DFT results

According to PBE+U, Co5Al3O9F [Pm, no. 6] has a magnetic moment of 0.2 μB/atom.
At the GGA-PBEsol level, NiFe [R-3m] (+2% uniaxial strain along [11-20]) shows a magnetic moment of 1.5 μB/atom. Measurements on unstrained Fe0.5Ni0.5 (alloy, Fm-3m) find a saturation moment per atom of 1.69 μB (experimental value quoted from Swartzendruber et al.).
According to GGA-PBE, Fe2PtNi [I4/mmm] (on the lattice of Fe2CoNi) has a magnetic moment of 1.6 μB/atom.
According to r²SCAN, MgNi2Ti2O8 (magnesium nickel titanium oxide) [Cmce, no. 64] has a magnetic moment of 0.2 μB/atom.
According to GGA-PBE, Ni2AlFe intermetallic [P4/mmm, no. 123] (+3% uniaxial strain along [001]) has a magnetic moment of 0.8 μB/atom.
At the GGA-PBEsol level, Nb2TiVO8 (niobium titanium vanadium oxide) [C2/m, no. 12] shows a magnetic moment of 0.2 μB/atom.
According to GGA-PBEsol, Mn3InC (manganese indium carbide) [Pm-3m, no. 221] has a magnetic moment of 0.9 μB/atom.
At the GGA-PBEsol level, V3Fe intermetallic [Fm-3m, no. 225] (on the lattice of V3Mo) shows a magnetic moment of 0.0 μB/atom.
According to GGA-PBE, NbMn2 [P63/mmc] has a magnetic moment of 0.2 μB/atom.
At the GGA-PBEsol level, FePt2Ni intermetallic [P4/mmm, no. 123] (remark: not the ground state) shows a magnetic moment of 1.2 μB/atom.
According to GGA-PBE, Fe3Co2Ni [P4/mmm] (-1.5% biaxial strain in the (001) plane) has a magnetic moment of 2.1 μB/atom.
According to GGA-PBEsol, CeGdCuO4 (cerium gadolinium copper oxide) [Cmcm, no. 63] has a magnetic moment of 1.1 μB/atom.
According to r²SCAN, Ti3Ga intermetallic [Fm-3m, no. 225] has a magnetic moment of 0.6 μB/atom.
At the PBE+U level, Eu2Mn9Ru3As7 (europium manganese ruthenium arsenide) [P-6, no. 174] shows a magnetic moment of 0.2 μB/atom.
At the r²SCAN level, MgAg2NiF7 [Imma] shows a magnetic moment of 0.0 μB/atom.
According to GGA-PBEsol, Mn3FeNi12 intermetallic [P4/mmm, no. 123] (+4.5% biaxial strain in the (001) plane, other dimensions held) has a magnetic moment of 1.2 μB/atom.